First-principles data

ScSb3Se4Te2 (R3m), +1% biaxial strain in the (0001) plane by PET-OMat-S+D3(BJ) (machine-learned potential) -> strain energy Es 1.242 meV per atom, ⟨σ∥⟩ (tension positive) 0.717 GPa
TaVN2 (P-6m2, #187) by PET-OMAD-S (machine-learned potential) (remark: without LO-TO splitting) -> maximum zone-center phonon frequency (no LO-TO splitting) 637 cm^-1
YFe3 (R-3m, #166), +2% biaxial strain in the (0001) plane by vdW-DF-cx -> computed band gap 0.00 eV
ordered NbAs0.125P0.875 (C2, #5), +4.5% shear strain between [100] and [010] by MACE-MPA-0 (machine-learned potential) -> strain energy Es 9.601 meV per atom, tangential stress 4.356 GPa
ordered W0.5Mo0.5SSe (P-6m2, #187), -3% biaxial strain in the (0001) plane by rev-vdW-DF2 -> computed band gap 0.69 eV; vs measured: W0.5Mo0.5SSe (alloy, P63/mmc): optical gap = 1.74 eV (nanostructure, UV-Vis absorbance)
Sc2AlN3 (P4/mmm, #123) by HSEsol -> computed smallest valence-to-conduction band gap at the same k-point 1.011 eV
MgZnSnSe4 (I-4, #82), +1.5% shear strain between [001] and [100] by PBEsol -> effective mass of electrons 0.16 m₀
AlBAs2 (P3m1, #156) by HSE06@PBE (remark: doubtful: the step to a band edge, which was taken from another method's bands, may not hold here) -> computed band gap 0.98 eV
platinum monosilicide (P6_3mc, #186) by rSCAN -> computed band gap 0.00 eV; vs measured: PtSi (B31, Pnma): band gap = 0 eV (a metal, no gap)
HgZnSiS4 (I-4, #82), on the lattice of HgZnSiSe4 by PBE -> elastic tensor component C33 44.98 GPa, elastic tensor component C44 24.85 GPa
ordered SrHf0.5Ti0.5O3 (Amm2, #38) by PBEsol -> effective mass of electrons 2.25 m₀
Ta2WMo2 (C2/m, #12), +1% biaxial strain in the (001) plane by EAM (force field) -> strain energy Es 4.228 meV per atom, ⟨σ∥⟩ (tension positive) 4.071 GPa
IrPtCu6 (P-6m2, #187) by PBEsol -> density of states N(E) averaged over approximately EF ± 0.2 eV 0.614 states/eV per atom
beta-trimagnesium diarsenide by PBEsol -> atomic volume 21.0 Å^3/atom; vs measured: Mg3As2 (Pn-3m): volume = 22.70 Å³/atom (diffraction)
Hf2ZrNbO8 (Pmm2, #25), +1.5% biaxial strain in the (001) plane, other dimensions held by PBE -> average nearest-neighbor distance ⟨dNN⟩ 2.074 Å, shortest Nb–neighbor distance in the first coordination shell 2.057 Å, longest Nb–X distance (X = first-shell neighbor) 2.060 Å
CrVSe4 (Imma), at 2 GPa by HSE06 -> magnetic moment per atom 0.60 Bohr magnetons per atom
rhombohedral perovskite cesium triiodogermanate, +1% biaxial strain in the (11-20) plane, other dimensions held by PBEsol -> lowest zone-center optical phonon frequency (negative if imaginary) 18.75 cm^-1
IrCo2 (P-3m1, #164), +1.6% biaxial strain in the (0001) plane, other dimensions held by LDA -> density of states N(E) averaged over approximately EF ± 0.2 eV 1.036 states/eV per atom, electron spin polarization in an energy window around EF -17.36 %, maximum spin magnetic moment on a single atom 1.606 μ_B
WHfS2Te2 (P-6m2, #187) by MS2 -> density of states N(E) averaged over approximately EF ± 0.2 eV 0.303 states/eV per atom
ordered In0.5Ga1.5O3 (R3, #146), -1.6% biaxial strain in the (0001) plane by PET-OMAD-S (machine-learned potential) -> strain energy Es 7.048 meV per atom, ⟨σ∥⟩ (tension positive) -6.716 GPa
Li2AuBi (F-43m, #216) by PET-MAD-S 1.6 (machine-learned potential) -> atomic volume 19.1 Å^3/atom; vs measured: volume = 18.38 Å³/atom (diffraction)
ScInSe3 (P3m1, #156) by PBE+D3(BJ) -> hole effective mass (harmonic mean over directions) 0.872 m₀, elastic tensor component C11 61.59 GPa, elastic tensor component C12 24.08 GPa, elastic tensor component C13 16.58 GPa, elastic tensor component C33 42.88 GPa
Zr3Ge3N8 (Imm2, #44) by PBEsol -> effective mass of electrons 0.26 m₀
FeNi2 (I4/mmm, #139), +2.4% biaxial strain in the (001) plane by r²SCAN -> magnetic moment per atom 1.42 Bohr magnetons per atom; vs measured: unstrained FeNi2 (alloy, Fm-3m): saturation moment per atom = 1.444 μB (2 K, SQUID)